formula	space group	case	method	result	lab value
BaEr3O4N	Cmc21	-	DFT (PBE)	enthalpy of formation -2.93 eV atom⁻¹	-
tetragonal GaInCdTe4	#82	-	HSE06 hybrid DFT	calculated VBM–CBM gap 1.79 eV	-
rhombohedral Ca2BN5	#166	-	r2SCAN meta-GGA	magnetic moment 0.00 μ_B/atom	-
Na4FeI6F	F-43m	-	r²SCAN+U	ρ 3.14 g/cm³; energy relative to competing phases 150 meV per atom	-
CsYO2	P63/mmc	-	r²SCANh	enthalpy of formation -2.89 eV atom⁻¹	-
tetragonal ordered MnCuSb0.5P0.5	#99	-	r2SCAN meta-GGA	magnetic moment 0.00 μ_B/atom	-
tetragonal CuRh5Sc2B2	#139	-	r2SCAN meta-GGA	enthalpy of formation -0.73 eV atom⁻¹	-
MnCo2C	Cmcm	-	r2SCAN meta-GGA	maximum local magnetic moment 3.90 Bohr magnetons; magnetic polarization J 0.00 T; magnitude of the spin polarization at the Fermi level 0.0 %; ferromagnetic stabilization energy relative to the lowest competing magnetic order -25 meV per magnetic atom	-
cubic AlLiRb2F6	#225	-	DFT (PBEsol)	bulk modulus of elasticity 48 GPa; shear modulus μ 17 GPa; elastic modulus (E) 45 GPa	-
monoclinic V2HgO6	#12	-	r²SCAN+rVV10	incompressibility 91 GPa	-
α-KNO3	Pnma	-	HSE06 hybrid DFT	calculated direct gap Eg^dir 5.00 eV	-
cubic SnNiFe	#216	-	r2SCAN meta-GGA	magnetic moment 1.29 μ_B/atom	-
monoclinic AuGd2LiO6	#14	-	DFT (PBE)	mean atomic volume 12.1 A^3/atom	-
monoclinic Cr3O6H2	#8	-	r²SCAN+U	mean atomic volume 8.6 A^3/atom	-
monoclinic BeCaLi2N2	#14	-	r²SCANh	magnetic moment 0.00 μ_B/atom	-
hexagonal Rh3Zr	#194	-	r2SCAN meta-GGA	mean atomic volume 15.3 A^3/atom	Rh3Zr (Pm-3m): volume 15.14 Å³/atom (diffraction)
Gd2Cu2In	P4/mbm	-	r2SCAN meta-GGA	maximum local magnetic moment 7.18 Bohr magnetons; magnetic polarization J 1.65 T; magnitude of the spin polarization at the Fermi level 4 %; ferromagnetic stabilization energy relative to the lowest competing magnetic order 17 meV per magnetic atom	ordered moment 7 μB (for Gd, 2 K, saturation magnetisation per Gd)
tetragonal PdCs2I2Br4	#123	no spin	HSEsol	calculated direct gap Eg^dir 0.42 eV; ρ 4.85 g/cm³	-
SrRh5Si3	Cmcm	-	r2SCAN meta-GGA	enthalpy of formation -0.72 eV atom⁻¹	-
CsNiBr3	Pm-3m	-	r²SCAN+rVV10	ρ 5.20 g/cm³; energy relative to competing phases 77 meV per atom; crystal binding energy relative to isolated atoms 3.23 eV atom⁻¹	-
K3MnCrO8	R3m	-	HSE06 hybrid DFT	calculated direct gap Eg^dir 2.10 eV	-
orthorhombic Ir2CoYB2	#65	no spin	r2SCAN meta-GGA	ρ 12.36 g/cm³; crystal binding energy relative to isolated atoms 6.58 eV atom⁻¹; electronic density of states at the Fermi level N(EF) 0.262 per eV per atom	-
Heusler AlVFe2	-	-	r2SCAN meta-GGA	incompressibility 239 GPa	-
orthorhombic Ag2XeF6	#64	element: Ag	PBEsol+U+V	mean linear-response U 6.94 eV; average metal–ligand intersite Hubbard V from linear response 1.25 eV; d character of the VBM (PBEsol+U+V) 22 %	-
tetragonal NiW	#141	-	r2SCAN meta-GGA	mean atomic volume 13.3 A^3/atom	-
La2MgCo	Pnma	-	r2SCAN meta-GGA	mean atomic volume 26.0 A^3/atom	-
monoclinic CrAl2GaO6	#8	-	r²SCAN+U	ρ 4.54 g/cm³	-
cubic MgTm3	#225	-	DFT (PBE)	enthalpy of formation 0.06 eV atom⁻¹	-
Sr2ICl3	P3m1	-	HSE06+D3	enthalpy of formation -2.58 eV atom⁻¹	-
rhombohedral SnTi2B	#166	-	the RPA on formation and cohesion (on PBEsol's orbitals)	RPA cohesive energy 4.91 eV atom⁻¹	-
orthorhombic ZrCu2Cs2Se4	#21	-	r²SCAN+rVV10	shear modulus μ 20.3 GPa; elastic modulus (E) 50 GPa	-
vacancy-ordered double perovskite PtCs2Br6	-	-	r2SCAN meta-GGA	calculated VBM–CBM gap 1.61 eV	optical gap 1.88 eV (powder)